Calculations on Y2NiZn (Fm-3m) with GGA-PBEsol yield a bulk modulus of 80 GPa. Calculations on Ca₂Ag (I4/mcm, No. 140) with PET-OMat-S (machine-learned potential) yield a bulk modulus of 29 GPa. Calculations on NaKS (F4̄3m, No. 216) with PET-OMAD-S (machine-learned potential) yield a bulk modulus of 23 GPa. Calculations on In₂Ga₄P₃Bi₃ (P3m1, No. 156) with GGA-PBEsol yield a bulk modulus of 52 GPa. With GGA-PBEsol, we obtain for YNiLiSi₂ (I4̄m2, No. 119) a bulk modulus of 108 GPa. Calculations on In₃AsS₂ (Immm, No. 71) with HSE06 yield a bulk modulus of 65 GPa. Calculations on ScTa₂Al₄ (I4/mmm, No. 139) with GGA-PBEsol yield a bulk modulus of 130 GPa. Calculations on MgTiPdIn (P4mm, No. 99) with PET-OMat-S (machine-learned potential) yield a bulk modulus of 75 GPa. Calculations on BaLuCuSe₃ (Cmcm, No. 63) with SG4 yield a bulk modulus of 54 GPa. With GGA-PBEsol, we obtain for Na₂Ba₂BiSb (P4̄m2, No. 115) a bulk modulus of 23 GPa. Calculations on Ti₂MoNi (P4/mmm, No. 123) with EAM (force field) yield a bulk modulus of 139 GPa. With GGA-PBEsol, we obtain for Ag₃PtCu₂Al₂ (Fmmm, No. 69) a bulk modulus of 149 GPa. With SevenNet-0 (machine-learned potential), we obtain for Hf₂NiSi₂ (Immm, No. 71) a bulk modulus of 165 GPa. With LDA, we obtain for ZrIn₂Ga (I4/mmm, No. 139) a bulk modulus of 103 GPa. Calculations on monoclinic barium carbonate (P2₁/m, No. 11) with GGA-PBEsol yield a bulk modulus of 52 GPa. When BaCO3 (Pnma) is measured, the bulk modulus is 48 GPa (powder, high-pressure X-ray diffraction). Calculations on Ti₄AgC₂Sb (P6̄m2, No. 187) with GGA-PBEsol yield a bulk modulus of 142 GPa.